DFT results

r2SCAN+D3(BJ) run on SbSeBr (#156) finished: volume = 29.8 Å³ per atom
revPBE0 run on MgCdSn2P2As2 (#1) finished: volume = 26.8 Å³ per atom
MS-B86bl run on Ru3Al5 (#99) finished: volume = 14.9 Å³ per atom
DFT (r2SCAN) run on Ga2Se2Te (I41md) finished: volume = 29.2 Å³ per atom [measured: volume = 28.26 Å³/atom (diffraction)]
N12 run on arsenopyrite-type FeAsTe, -1% uniaxial strain parallel to [010] finished: volume = 16.7 Å³ per atom
PET-MAD-S 1.6 (machine-learned potential) run on Rb2ThBr2I4 (#12) finished: volume = 44.4 Å³ per atom
DFT-LDA run on MoRhCu2 (P4/mmm) finished: volume = 12.7 Å³ per atom
rev-vdW-DF2 run on Sn2SeS (Pmc21) finished: volume = 27.4 Å³ per atom